Calculated properties

| Formula | Symmetry | System | Method | Remark | Result | experiment |
|---|---|---|---|---|---|---|
| rhombohedral La2Pt3Si | #166 | face: (0 0 1), rich: Pt | r2SCAN meta-GGA | - | minimum surface energy among (001) terminations at the Pt-rich end of the chemical potential range 0.86 J/m^2 | - |
| monoclinic Zn8In7Al8SbO32 | #12 | - | r²SCANh | - | computed electronic band gap 2.10 eV | - |
| Cd2SiS4 | I-4 | (123) surface | r2SCAN meta-GGA | - | E_surf 0.58 J/m^2 | - |
| tetragonal Rh2TaGa(112) | #139 | - | r2SCAN meta-GGA | - | E_surf 1.95 J/m^2 | - |
| monoclinic Y8P3S4 | #12 | - | RPBE | - | N adsorption energy (RPBE) -2.32 eV | - |
| SrPdIn2 | Cmcm | (110) surface | the study of adsorption in the RPA (on RPBE's orbitals and structures) | - | ΔE_RPA(top − best non-top site) for CO 0.13 eV | - |
| monoclinic Cu2ZnSiTeSe3 | #8 | - | r2SCAN meta-GGA | - | shear modulus 30 GPa; elastic modulus (E) 79 GPa | - |
| Ga4GeSb2Te | I-42m | - | the study of doping limits (r²SCAN+rVV10, against HSE06's band edges) | - | n-type doping limit below the conduction band minimum 0.57 eV; p-type doping limit above the VBM -0.05 eV | - |
| Os2Ir | Cmcm | (001) surface | r2SCAN meta-GGA | - | E_surf 3.01 J/m^2 | - |
| monoclinic Y2O2(O2) | #12 | - | HSE06 hybrid DFT | - | static ε_r 11.2 | - |
| cubic BaSrMgWO6(100) | #216 | - | DFT (PBEsol) | - | E_surf 1.19 J/m^2 | - |
| hexagonal PrPdZn | #189 | - | r2SCAN meta-GGA | - | volumetric mass density 8.15 g/cm³; decomposition energy (negative if stable) 14 meV per atom; N(E_F) 0.63 per eV per atom | - |
| hexagonal PtSn | - | - | r2SCAN meta-GGA | - | atomic volume 20.3 Å3/atom | volume 19.78 Å³/atom (diffraction) |
| cubic HfAs | #225 | - | r2SCAN meta-GGA | - | net magnetization 0.00 μB per atom | - |
| triclinic Ni16GeSi15O48 | #1 | - | r²SCAN+U | - | maximum local magnetic moment 1.73 Bohr magnetons; μ_0M_s 0.00 T; magnetic energy difference ΔE = E_other − E_FM (lowest-energy other order) -1 meV per magnetic atom | - |
| Ti4Zn2N | Fd-3m | (331) surface | r2SCAN meta-GGA | - | E_surf 2.18 J/m^2 | - |
| Cu2ZnGeTe3S | Cm | - | the study of doping limits (r²SCAN, against HSE06's band edges) | - | n-type doping limit below the conduction band minimum 0.13 eV; p-type doping limit above the VBM -0.24 eV | - |
| V6Si5 | Ibam | (001) surface | r2SCAN meta-GGA | - | vacuum work function 3.82 eV | - |
| triclinic CoCd12As23 | #1 | - | r²SCAN+rVV10 | - | maximum local magnetic moment 1.81 Bohr magnetons; μ_0M_s 0.00 T; magnetic energy difference ΔE = E_other − E_FM (lowest-energy other order) -3 meV per magnetic atom | - |
| tetragonal B16BiAs8P7(001) | #82 | - | r2SCAN meta-GGA | may be polar | E_surf 1.45 J/m^2 | - |
| monoclinic La2BiO5 | #14 | - | r2SCAN meta-GGA | - | computed electronic band gap 0.00 eV | - |
| monoclinic HgZnO2(101) | #15 | - | r2SCAN meta-GGA | on (101), nearest to O and Zn | H2 dissociation barrier starting from the gas-phase molecule at the r2SCAN level 0.237 eV; dissociation barrier of adsorbed H2 (r2SCAN) 0.32 eV; r2SCAN saddle-point energy for H2 dissociation 0.24 eV; final-state energy for H2 dissociation onto adjacent sites (r2SCAN) -0.07 eV | - |
| cubic Ti6Rh7Al16 | #225 | neutral aluminum-site vacancy (V_Al) | r2SCAN meta-GGA | - | total magnetic moment change ΔM upon vacancy formation 0.83 Bohr magnetons | - |
| monoclinic Y2Sc3Rh2 | #12 | - | DFT (PBEsol) | - | atomic volume 22.0 Å3/atom | - |
| triclinic CoNb8Mo3O32(010) | #1 | - | r2SCAN meta-GGA | may be polar | E_surf 0.67 J/m^2 | - |
| rhombohedral CaMnF6 | #148 | - | r²SCAN+U | - | shear modulus 18 GPa; elastic modulus (E) 38 GPa | - |
| In8(AsBrF5)(AsF6)7 | P1 | - | r2SCAN meta-GGA | - | net magnetization 0.00 μB per atom | - |
| monoclinic La2GeS5 | #14 | - | r2SCAN meta-GGA | - | bulk elastic modulus 59 GPa | - |
| zinc-blende InSb | F-43m | (110) surface | r²SCAN+rVV10 | - | ionization potential (semilocal DFT) 4.65 eV; semi-local DFT electron affinity (EA) 4.32 eV | ionisation energy 4.77 eV (single crystal, (110) face, 300 K, p-type, 5e14 cm-3, photoelectric emission), electron affinity 4.59 eV (single crystal, (110) face, photoelectric threshold minus gap) |
| β-NaFeO2-type CdGeN2 | - | - | r2SCAN meta-GGA | - | electron effective mass for density of states calculations 0.16 mₑ; hole density-of-states effective mass 4.74 mₑ; minimum interband spacing to the next-higher band over near-edge electron states 2.95 eV; m*_e along the lightest axis 0.16 mₑ; heaviest principal electron mass 0.17 mₑ; energy separation between the CBM and the opposite-spin conduction band edge 0.00 eV | - |
| tetragonal MnSn2 | #140 | - | r2SCAN meta-GGA | - | volumetric mass density 7.65 g/cm³; decomposition energy (negative if stable) 48 meV per atom; cohesive energy E_c 3.21 eV per atom; N(E_F) 0.36 per eV per atom | - |
| tetragonal MgZr4N5 | #87 | - | r²SCAN+rVV10 | - | elongation of the equilibrium morphology 1.01; flatness of the Wulff polyhedron 1; Wulff-averaged surface energy 1.82 J/m^2; formation energy of a 5-nanometer particle -1.705 eV per atom; equilibrium morphology sphericity 0.81 | - |